Calculated properties

Within HSE06, CdCu2O2 (C222) is found to have a total magnetic moment per atom of 0.00 μB/atom. YTe2S (Cmcm) was studied in r²SCAN+rVV10, where its D_calc equals 5.84 g/cc, its E_hull (compound itself excluded from the hull) equals 85 meV/atom, its energy of cohesion equals 4.39 eV atom⁻¹ and its total DOS at the Fermi energy equals 0.15 per eV per atom. Within r2SCAN, Sn2Tc4Ac (Cmmm) is found to have a heat of formation of -0.25 eV atom⁻¹. Within HSE06, TaNaSe2 (P6_3/mmc) is found to have a theoretical minimum direct band gap of 1.65 eV. La3B2N3 (P2/m) was studied in PBEsol, harmonic, where its minimum PBEsol ω_opt at Γ (< 0 if imaginary) equals 78 1/cm, its ω_max(Γ) (PBEsol, no NAC) equals 1250 1/cm, its lowest cell-doubling zone-boundary phonon frequency from PBEsol (imaginary frequencies given as negative) equals 40 1/cm, its PBEsol minimum phonon frequency ω_min (negative if imaginary, otherwise set to 0) equals 0 1/cm, its PBEsol highest phonon frequency ω_max equals 1250 1/cm and its centroid of the PBEsol phonon density of states equals 397 1/cm. NaLi2Sn2 (P4/mbm) was studied in r2SCAN, where its heat of formation equals -0.30 eV atom⁻¹. As measured, Li2CO3 (C2/c) has an optical gap of 7.5 eV (roughly, between 7.1 and 7.6 eV by the onset's assumed shape, at 295 K, by reflection electron energy loss spectroscopy) and a density of 2.11 g/cm³ (273 K). Within HSE06+D3, zabuyelite (Li2CO3) (C2/c) is found to have a theoretical minimum direct band gap of 7.39 eV, a D_calc of 2.19 g/cc and an E_hull (compound itself excluded from the hull) of -233 meV/atom. Mn4FeNi (P4/mmm) was studied in r2SCAN, where its rms Fermi velocity equals 3.11 10⁵ m/s. Sr2NBr (R-3m) was studied in r²SCAN+rVV10, where its D_calc equals 4.63 g/cc, its E_hull (compound itself excluded from the hull) equals -117 meV/atom and its energy of cohesion equals 4.11 eV atom⁻¹. CsOH (Pnma) was studied in r2SCAN, where its volume equals 18.6 A^3/atom. Within r²SCAN+rVV10, Zn3PoBr4 (Cm) is found to have a total magnetic moment per atom of 0.00 μB/atom. Within r²SCAN+D4, Al2Zr3Te8Cl2 (P-3m1) is found to have a volume of 31.9 A^3/atom. GaSrGeH (P3m1) was studied in HSE06, where its theoretical minimum direct band gap equals 1.32 eV. TiInSbO6 (P4_2nm) (temperature: 300, bands: hse06, carriers: holes, doping: 19) was studied in strained cells' levels (r²SCAN, without spin-orbit coupling), where its DP constant for holes equals 1.2 eV. KTh2Nb3O12 (Cmc21) was studied in r2SCAN, where its heat of formation equals -3.26 eV atom⁻¹. Au9Y (P4/m) (no spin) was studied in r2SCAN, where its heat of formation equals -0.29 eV atom⁻¹. Within r2SCAN, FeNi2P2 (C2/m) is found to have a total magnetic moment per atom of 0.00 μB/atom. Within r²SCAN+rVV10, famatinite Cu3SbS4 (I-42m) is found to have a total magnetic moment per atom of 0.00 μB/atom. Measurements on Nb2O5 (C2/c) find a volume of 11.91 Å³/atom (diffraction). Nb2O5 (P21) (no spin) was studied in r2SCAN, where its volume equals 14.7 A^3/atom. BeCd4S5 (I-4) was studied in HSE06, where its heat of formation equals -0.83 eV atom⁻¹. Within r²SCAN+rVV10, Cs2Si2Se5 (C2/c) is found to have a D_calc of 3.92 g/cc, an E_hull (compound itself excluded from the hull) of -42 meV/atom and an energy of cohesion of 3.75 eV atom⁻¹. Within PBEsol, Zn2(NH2)F3 (Cm) is found to have a volume of 11.9 A^3/atom. Zn2MgO3 (Cmc2_1) was studied in a calculation of effective masses (r²SCAN on HSE06's structure, without spin-orbit coupling), where its mh* along the lightest direction equals 2.47 m0, its highest hole effective mass in any crystal direction equals 3.28 m0, its separation ΔE between the top valence band and the next lower band at the hole band edge equals 0.02 eV, its minimum energy separation to the next conduction band for states near the CBM equals 4.40 eV and its closest approach in energy of the top valence band to the next lower band around the VBM equals 0.00 eV. Within LDA, tetragonal SiS2 (I-42d) is found to have a 1/α at 30.4 nm (TDDFT) of 317.6 nm, a 1/α at 58.4 nm (TDDFT) of 19.7 nm, a 30.4 nm reflectivity calculated with time-dependent DFT of 0.24 %, a 58.4 nm reflectivity calculated with time-dependent DFT of 10.9 % and an optical penetration depth at 30.4 nm divided by that at 58.4 nm of 16.1.